Computed values

According to r2SCAN+rVV10, orthorhombic Mg2In3As3Te2 (space group Imm2) has a V/N of 30.1 Å3/atom.
According to r²SCAN, Ni2Cu5Sn6Sb2 (space group P-3m1) has a V/N of 18.9 Å3/atom.
According to r2SCAN+rVV10, Rb2MgSnSe4 (space group I-42m) has a V/N of 29.5 Å3/atom.
According to r2SCAN+rVV10, orthorhombic AlIrCl6 (space group Fdd2) has a V/N of 21.9 Å3/atom.
At the r²SCAN level, rhombohedral Rb2CaSbO3F3 (space group R3m) shows a V/N of 15.9 Å3/atom.
At the r²SCAN level, BaThAlP3 (space group Pnma) shows a V/N of 27.1 Å3/atom.
At the r²SCAN level, rhombohedral Lu7ScHf6N14 (space group R-3) shows a V/N of 12.3 Å3/atom.
At the GGA-PBEsol level, Pd6Ga2B (space group Fm-3m) shows a V/N of 13.9 Å3/atom.
According to r2SCAN+rVV10, hexagonal CsY14Ni7Si7Cl14 (space group P-6) has a V/N of 27.2 Å3/atom.
According to r²SCAN, monoclinic LiSr3GaAs2S2 (space group P2/m) has a V/N of 24.9 Å3/atom.
At the r²SCAN level, K2MoO4 (space group Fd-3m) shows a V/N of 17.4 Å3/atom. In experiments on K2MoO4 (C2/m), the volume is 18.21 Å³/atom (diffraction).
At the rev-vdW-DF2 level, orthorhombic CaIrSn2 (space group Immm) shows a V/N of 23.7 Å3/atom.